CdMnSSe [R3m]; PBE (remark: not the ground state); magnetic moment 1.2 μB/atom
Fe₂Ni, (101̄0)-oriented film, thickness ≈ 10 Å, indexed as {211} in the underlying cubic cell; PW91; magnetic moment 2.0 μB/atom
Fe2PtPd [Pmmm], (110) surface, 4.3 Å film; WC; magnetic moment 1.7 μB/atom
CoCu₂(1 0 0) surface [I4/mmm], d_slab = 3.7 Å; PBE; magnetic moment 0.6 μB/atom
CdI2-type iron(II) iodide, 2D slab, 1-layer; PBEsol; magnetic moment 1.3 μB/atom
LiFeAs (lithium iron arsenide), (100)-oriented film, about 8 Å thick, with cadmium in place of the outermost lithium; LDA; magnetic moment 0.5 μB/atom
CrGeTe₂ [Pnnm]; vdW-DF-cx; magnetic moment 1.0 μB/atom
L21 Co₂FeGe; PBEsol; magnetic moment 1.4 μB/atom; vs lab value: saturation moment per atom = 1.498 μB (polycrystal, saturation magnetization)
CrTaTe₄ [Pmn2₁]; rev-vdW-DF2; magnetic moment 0.5 μB/atom
CoFeO₄ [P2/m]; optB88-vdW; magnetic moment 0.5 μB/atom
FeB (iron monoboride) [Cmcm], (0 0 1) face, d_slab = 8.9 Å; PBE; magnetic moment 0.6 μB/atom
FePd (iron palladium) [R3̄m], (112̄0) face, d_slab = 8.1 Å; r2SCAN; magnetic moment 1.7 μB/atom
BiMnSbTe₄ [R3m], 2D slab, 1-layer; SCAN; magnetic moment 0.7 μB/atom
hexagonal vanadium disilicide(0001) surface, d_slab = 12.6 Å; LDA; magnetic moment 0.1 μB/atom
B2 CoTi(1 1 0) surface [Pm3̄m], d_slab = 8.4 Å; PBE; magnetic moment 0.1 μB/atom
Fe₃Ga, (111)-oriented film, slab thickness of about 8 Å; PBE; magnetic moment 1.8 μB/atom